First-principles data

KBa4Zn2Al3Bi (#38) by r²SCAN -> net magnetic moment μ 0.00 μB per atom
LiSmP4O12 (#15) by r²SCAN -> volume 12.6 Å3/atom [experiment: volume 12.56 Å³/atom (298 K, diffraction)]